DFT results

PW91 predicts that the (100) surface of HfWTe8 [P422] (6.5 Å film) has a calculated band-gap energy of 0.00 eV.

DFT (PBE) predicts that the neutral Se vacancy (VSe) (site 5 of 5) in trigonal S1 Se5 Zn6 [P3m1] (36-atom cell, from the pure elements) (remark: doubtful: it includes the strain energy of another functional's geometry) has a formation energy E_f of 2.88 eV.

DFT (PBE) predicts that the orthorhombic As1 Ga3 P2(010) surface [Imm2] (5.9 Å film) has an ionization potential (IP) of 5.13 eV.

PBE+D3(BJ) gives a neutral S-on-Sn antisite (SSn) in trigonal Ge1 S1 Se3 Sn1 [P3m1] (24-atom cell) an average outward movement of the atoms coordinating the defect site of -0.082 angstrom and a max. displacement of host atoms of 0.091 angstrom.

DFT (r2SCAN) predicts that a substitutional O impurity at the N site (ON) in tetragonal C1 N1 Ti2 [I4_1/amd] (1 in 8) has a ΔE_sub of -1.89 eV.

PET-OMAD-S+D3(BJ) (machine-learned potential) gives a neutral Sb-on-Bi antisite (SbBi) in rhombohedral bismuth antimonide (Bi3Sb5) [R3m] (32-atom cell, Bi-rich) a formation energy E_f of 0.03 eV.

LAK predicts that Bi substituting for Te (site 2 of 4) in MoSTe [Pm] (12.5% Bi) has an electronic density of states near the Fermi level (within about 0.4 eV) of 0.339 states/eV per atom.

revPBE predicts that a film with its surfaces parallel to the (111) planes of gold (about 7 Å thick, with Pt for the outermost Au) (remark: doubtful) has a work function of 5.78 eV.

PET-OMAD-S (machine-learned potential) predicts that a neutral C vacancy in Hf2CN [C2/m] (32-atom cell, from the pure elements) has a formation energy E_f of 2.18 eV.

DFT (PBEsol) predicts that Ag2SbPS6 [Cm] has a V/N of 21.7 Å3/atom.

hybrid DFT (HSE06) predicts that an atomically thin sheet of hexagonal boron nitride [P-6m2] (1 layer) has a calculated direct band gap of 6.127 eV. Measurements on BN (hexagonal layered, P63/mmc) find a smallest direct gap of 6.36 eV (film, 300 K, photocurrent excitation spectroscopy).

rev-vdW-DF2 gives Ga substituting for Ge in MnP-type PtGe [Pnma] (1 in 16) (remark: doubtful: it includes the strain energy of another functional's geometry) a ΔE_sub of -0.63 eV.

LDA (VWN) predicts that the bcc chromium(111) surface (7.3 Å film) has a calculated band-gap energy of 0.00 eV. Experiment gives bulk Cr (Im-3m) a band gap of 0 eV (a metal, no gap).

DFT-LDA gives the neutral Li vacancy (VLi) (6-fold site) in rhombohedral I1 Li4 N1 [R-3m] (24-atom cell, from the pure elements) a formation energy E_f of 1.54 eV.

DFT (PBEsol) predicts that the hcp zinc(10-10) surface (6.9 Å film) has a calculated band-gap energy of 0.00 eV. In the lab, bulk Zn (P63/mmc) shows a band gap of 0 eV (a metal, no gap).

DFT (PBEsol) gives a neutral As-on-P antisite (AsP) (site 2 of 2) in rhombohedral As5 In7 P2 [R3m] (42-atom cell, from the pure elements) a formation energy E_f of -0.01 eV.

MACE-MPA-0 (machine-learned potential) predicts that P substituting for As (next to 3 Cr and 6 Ni) in CrNiAs [P-62m] (1 in 9) has a ΔE_sub of -0.86 eV.

DFT (PBEsol) gives a (100)-oriented surface of tetragonal strontium hafnium tin oxide (Sr2HfSnO6) [I4/m] (11.4 Å film) an ionization potential (IP) of 6.11 eV.

rev-vdW-DF2 gives an atomically thin sheet of orthorhombic tungsten molybdenum telluride (WMoTe4) [Pmn2_1] (2 layers) a work function of 4.70 eV.

PBE+D3(BJ) predicts that an atomically thin sheet of monoclinic indium gallium selenide (InGaSe2) [Cm] (1 layer) has an E_vac − E_CBM of 4.15 eV.

DFT (r2SCAN) predicts that orthorhombic Mg-In-Sn compound MgIn2Sn [Cmmm] has a compression modulus of 46 GPa.

DFT (PBE) predicts that monoclinic Al3 Ga2 In1 N1 P5 [Cm] has a ΔHf of -0.46 eV per atom.

HSE06@PBE gives a (100)-oriented surface of tetragonal magnesium mercury telluride (MgHg2Te3) [I-4m2] (6.9 Å film) a calculated band-gap energy of 1.69 eV.

DFT (PBEsol) predicts that tetragonal Pt-Cu-Al compound PtCuAl4 [I422] has a lattice constant a of 6.086 angstrom and a c of 4.936 angstrom.